First-principles data

With PBE+D3, we obtain for hcp technetium a unit-cell parameter a of 2.730 Å and a unit cell dimension c of 4.368 Å. Measurements on it find a = 2.74, c = 4.399 Å (hcp, 293 K).
Calculations on WOCl4 (I4) with optB86b-vdW yield a unit-cell parameter a of 8.462 Å and a unit cell dimension c of 3.896 Å. In experiments on it, a = 8.463, c = 3.989 Å (tetragonal, X-ray powder diffraction).
With r2SCAN+rVV10, we obtain for hexagonal perovskite Ta4Ba5O15 a unit-cell parameter a of 5.780 Å and a unit cell dimension c of 11.781 Å. As measured, Ta4Ba5O15 (P-3m1) has a = 5.79, c = 11.75 Å (Ta4Ba5O15 type).
With RPBE, we obtain for Mn3Si (Fm-3m) a unit-cell parameter a of 5.691 Å. In the lab, it shows a = 5.728 Å (DO3, powder, X-ray diffraction).
With BLYP, we obtain for Sn7Ru3 (Im-3m) a unit-cell parameter a of 9.682 Å. Experimentally, Sn7Ru3 (Im-3m) has a = 9.351 Å (Ir3Sn7 type (D8f)).
Calculations on gray arsenic (R-3m) with HSEsol (remark: it relaxed far from the starting structure) yield a unit-cell parameter a of 3.544 Å and a unit cell dimension c of 14.959 Å. Experiment gives it a = 3.76, c = 10.555 Å (arsenic structure, 299 K, X-ray diffraction).
Calculations on high-temperature Ru2Ge3 with revTPSS yield a unit-cell parameter a of 5.711 Å and a unit cell dimension c of 9.218 Å. When it is measured, a = 5.709 Å (tetragonal Ru2Si3 type, x-ray diffraction).
With rev-vdW-DF2, we obtain for Ba2CuTeO6 (C2/m) a unit-cell parameter a of 10.338 Å, a unit cell dimension b of 5.722 Å, a unit cell dimension c of 10.206 Å and a β of 107.36 °.
Calculations on Ta2Tl4S11 (P-1) with PBEsol yield a unit-cell parameter a of 7.678 Å, a unit cell dimension b of 8.835 Å, a unit cell dimension c of 13.168 Å, a unit cell angle ∠(b, c) of 73.09 °, a β of 88.91 ° and a unit cell angle ∠(a, b) of 85.88 °.
With r2SCAN+D3, we obtain for AlB2-type chromium diboride a unit-cell parameter a of 2.953 Å and a unit cell dimension c of 3.061 Å. In the lab, it shows a = 2.973, c = 3.071 Å.
With B3LYP, we obtain for Hg3AsS4Cl (P63mc) (remark: it relaxed far from the starting structure) a unit-cell parameter a of 7.631 Å and a unit cell dimension c of 10.701 Å. Measurements on Hg3AsS4Cl (P63mc) find a = 7.451, c = 9.003 Å (hexagonal).
With B3LYP, we obtain for SnAg2BaS4 (I222) a unit-cell parameter a of 6.939 Å, a unit cell dimension b of 7.537 Å and a unit cell dimension c of 8.429 Å. As measured, it has a = 6.854, b = 7.127, c = 8.117 Å (diffraction, on the paper's own axes).
Calculations on Ba5(BO3)3F (Pnma) with r2SCAN+rVV10 yield a unit-cell parameter a of 7.562 Å, a unit cell dimension b of 14.706 Å and a unit cell dimension c of 10.274 Å. In the lab, Ba5(BO3)3F (Pnma) shows a = 7.608, b = 14.83, c = 10.287 Å (orthorhombic, Sr5(BO3)3F type, Pnma setting, X-ray diffraction, on the paper's own axes).
Calculations on Zn2Mo3O8 (P63mc) with vdW-DF3-opt2 yield a unit-cell parameter a of 5.777 Å and a unit cell dimension c of 9.941 Å. In experiments on it, a = 5.782, c = 9.934 Å (293 K, diffraction).
With BEEF-vdW, we obtain for Ti2GeC MAX phase (P63/mmc) a unit-cell parameter a of 3.091 Å and a unit cell dimension c of 12.999 Å. In experiments on Ti2GeC (P63/mmc), a = 3.07, c = 12.93 Å (MAX phase).
Calculations on T′-phase neodymium copper oxide with r²SCAN yield a unit-cell parameter a of 3.947 Å and a unit cell dimension c of 12.258 Å. Measurements on it find a = 3.944 Å (tetragonal).
With optB86b-vdW, we obtain for molybdenum(II) iodide (MoI2) (Cmce) a unit-cell parameter a of 15.766 Å, a unit cell dimension b of 12.598 Å and a unit cell dimension c of 12.589 Å. In the lab, it shows a = 15.803, b = 12.562, c = 12.562 Å (diffraction, on the paper's own axes).
Calculations on InKSe2 (C2/c) with r²SCAN yield a unit-cell parameter a of 11.546 Å, a unit cell dimension b of 11.551 Å, a unit cell dimension c of 15.736 Å and a β of 100.53 °.
Calculations on BaY2ZnO5 (Pnma) with PBE yield a unit-cell parameter a of 12.407 Å, a unit cell dimension b of 5.745 Å and a unit cell dimension c of 7.139 Å. As measured, it has a = 7.07, b = 12.337, c = 5.709 Å (orthorhombic green phase (BaY2CuO5 type), (Pbnm setting, x-ray powder Rietveld refinement, on the paper's own axes).
With revPBE+D3, we obtain for willemite (zinc orthosilicate) a unit-cell parameter a of 14.037 Å and a unit cell dimension c of 9.368 Å. In experiments on it, a = 13.94, c = 9.309 Å (willemite (phenacite type), 298 K, X-ray diffraction).
With PBEsol, we obtain for CeS (Fm-3m) a unit-cell parameter a of 5.601 Å. Experiment gives CeS (Fm-3m) a = 5.78 Å (NaCl type).
With r2SCAN-L, we obtain for 2H-tungsten(IV) selenide (P63/mmc) a unit-cell parameter a of 3.327 Å and a unit cell dimension c of 13.711 Å. In the lab, it shows a = 3.287, c = 12.983 Å (2H hexagonal, powder, 300 K, synchrotron XRD).
Calculations on Gd4GaSbS9 (Aea2) with HSEsol yield a unit-cell parameter a of 13.452 Å, a unit cell dimension b of 13.794 Å and a unit cell dimension c of 14.077 Å. In the lab, it shows a = 13.573, b = 13.896, c = 14.098 Å (293 K, diffraction, on the paper's own axes).
With MS2, we obtain for Th3P4-type La3Se4 a unit-cell parameter a of 9.023 Å. Measurements on it find a = 9.048 Å (Th3P4 type).